Simulation summary

According to r²SCAN+rVV10 shifted to the HSE06 gap, (N2H6)(HPO3F)2 [C2/c] has a lowest photon energy with direct absorption coefficient α_dir ≥ 1 μm⁻¹ of 8.40 eV, a calculated offset of the absorption onset above the band gap of 0.68 eV, a lowest photon energy with direct absorption coefficient α_dir ≥ 10 μm⁻¹ of 9.49 eV, a coefficient of direct absorption for 589 nm light of 0.00 per μm and an ideal solar cell efficiency for a 0.5 μm thick absorber with direct absorption only of 0.0 %. At the DFT-r2SCAN level, barite-type calcium sulfate shows a principal component of the electric field gradient at the calcium site of -2.94 ×10²¹ V/m², a ηQ(Ca) of 0.52, a magnitude of e²qQ/h at the Ca site of 2.90 MHz, a position of the highest-frequency peak in the calcium NQR spectrum of 0.604 MHz, a principal component of the electric field gradient at the sulfur site of -0.38 ×10²¹ V/m² and a ηQ(S) of 0.24. At the DFT-r2SCAN level, SrIn4Ga [Cmcm] shows a spectral extent of optical hyperbolicity of 0.00 eV and a mean imaginary part of the interband dielectric function from 800 to 2500 nm of 71. At the DFT-r2SCAN level, Ca3Mg2Cu4 [C2/m] shows a shortest Cu–Cu bond length of 2.49 Å, a Mg–Cu nearest-neighbor distance of 2.59 Å and a Ca–Cu nearest-neighbor distance of 2.96 Å. According to DFT-r2SCAN, ScPdZn2 [Fm-3m] has a PDOS(EF) of scandium 3d orbitals per eV per atom of Sc of 0.88, a PDOS(EF) of palladium 4d orbitals per eV per atom of Pd of 0.15 and a PDOS(EF) of zinc 3d orbitals per eV per atom of Zn of 0.008. At the DFT-r2SCAN level, Ca2YInO [P4/mmm] shows a principal component of the electric field gradient at the calcium site of -1.89 ×10²¹ V/m², a ηQ(Ca) of 0.68, a magnitude of e²qQ/h at the Ca site of 1.86 MHz, a position of the highest-frequency peak in the calcium NQR spectrum of 0.380 MHz, a principal component of the electric field gradient at the yttrium site of -2.53 ×10²¹ V/m² and a ηQ(Y) of 0.00. At the r²SCAN+rVV10 level, K2CeAg2Se4 [C2/m] shows a formation enthalpy of -1.2 eV atom⁻¹. At the DFT-r2SCAN level, ZrTa [P4/nmm] shows a compression modulus of 123 GPa. According to r²SCAN+rVV10, Fr2YCuCl6 [Fm-3m] has an energy offset between the first and second valence bands of 0.00 eV. According to DFT-r2SCAN, Sr5PdAu2 [I4/mcm] has a number of electrons outside the atoms per formula unit of 0.13. At the DFT-r2SCAN level, Sr2Zn3InAl4 [P-4m2] shows a compression modulus of 58 GPa. According to r²SCAN+rVV10, RbCdAuS2 [P2/c] has a volume of 27 Å^3/atom. In experiments on RbCdAuS2 (Pcca), the volume is 27.03 Å³/atom (diffraction). At the DFT-r2SCAN level, Li2Dy2HfS6 [C2/m] shows a Hf–S nearest-neighbor distance of 2.54 Å, a Li–S nearest-neighbor distance of 2.62 Å and a Dy–S nearest-neighbor distance of 2.70 Å. At the DFT-r2SCAN level, PdAuGe2 [P-3m1] shows a N(EF) of 0.29 per eV per atom. At the r²SCAN+U level, NiTiTaO6 [P42nm] shows an n-type DOS effective mass of 8.1 mₑ, a Nc at 300 K of 5.8e+20 per cm³, an energy offset of the next same-spin conduction band of 0.00 eV, an effective mass of a hole (m*h) of 1.9 mₑ, a mh* (DOS) of 1.9 mₑ and an effective density of states for holes at T = 300 K of 6.7e+19 per cm³. According to r²SCAN+rVV10, SbSF [Pnma] has a mean Bader basin volume V_Bader of Sb of 19.0 Å³, a mean Bader basin volume V_Bader of S of 25.0 Å³ and a mean Bader basin volume V_Bader of F of 13.5 Å³.